| Compound | Symmetry | System | Theory | Remark | Result | experiment |
|---|---|---|---|---|---|---|
| YSeO3F | P21/m | +1.5% uniaxial strain along [100], other dimensions held | r2SCAN+D3(BJ)-ATM | - | computed smallest direct gap 4.545 eV | - |
| monoclinic BaSrGeSe4 | Pm | - | v2-sregTM | - | hole mass (harmonic mean over directions) 0.499 m_e | - |
| rhombohedral BiAlO3 | R3c | +2.25% shear strain between [1-100] and [11-20] | r²SCAN | - | energy relative to the unstrained cell 1.757 meV/atom; shear stress 2.251 GPa | - |
| orthorhombic Al6P5As | C222 | +0.8% uniaxial strain along [010] | GGA-PBEsol | - | computed band gap 1.32 eV | - |
| orthorhombic intermetallic CoMo3 | Immm | +0.5% uniaxial strain along [001] | HISS | - | computed band gap 0.00 eV | - |
| ScCo2BSi | I4mm | - | r²SCAN | - | volume 11.6 Å³ per atom | - |
| Ni3Au3Ag2 | Fmm2 | - | r²SCAN | doubtful | bulk modulus 148 GPa | - |
| tetragonal CdInGaSnAs4 | I-4 | - | r²SCAN | - | highest zone-centre vibration of the computed cell 243.2 cm⁻¹; energy of mixing from CdIn2SnAs4 and CdGa2SnAs4 in the I-42m structure -2.747 meV/atom | - |
| tetragonal beryllium gallium aluminum telluride BeGaAlTe4 | I-4 | - | HSE | without LO-TO splitting | top optical phonon 458 cm⁻¹ | - |
| monoclinic ordered Sn0.5Ge0.5 | C2/m | - | GGA-PBEsol | - | density of states within about 0.2 eV of the Fermi level 0.437 states/eV per atom; mean Fermi velocity 9.880 10⁵ m/s; Drude plasma energy (mean over directions) 8.586 eV; resistivity times mean free path, ρλ (mean over directions) 8.382 10⁻¹⁶ Ω m² | - |
| Ca3Mg2Cu2P4 | P-3m1 | - | HSE | without LO-TO splitting | top optical phonon 357 cm⁻¹ | - |
| cubic K2YO6Cl | Fm-3m | - | r²SCAN | - | lowest optical phonon at the zone centre (negative if imaginary) 172.0 cm⁻¹; mean electronic relative permittivity 3.844; long-wavelength refractive index (mean over directions) 1.961; birefringence (extraordinary less ordinary index) 0.000 | - |
| Sc3S2 | R-3m | - | GGA-PBEsol | - | density of states within about 0.2 eV of the Fermi level 0.951 states/eV per atom; shear modulus (Hill average) 47.99 GPa; Young's modulus (Hill average) 122.1 GPa; elastic constant C11 160.5 GPa; elastic constant C12 35.22 GPa; elastic constant C13 64.39 GPa | - |
| Mo2Ni | I4/mcm | - | vdW-DF | without LO-TO splitting | top optical phonon 312 cm⁻¹ | - |
| tetragonal intermetallic Zr2Co | I4/mcm | - | HSE03 | - | computed band gap 0.00 eV | band gap 0 eV (a metal, no gap) |
| trigonal BaIrSiO6 | P312 | +1% uniaxial strain along [11-20] | GGA-PBEsol | doubtful | volume 13.7 Å³ per atom | - |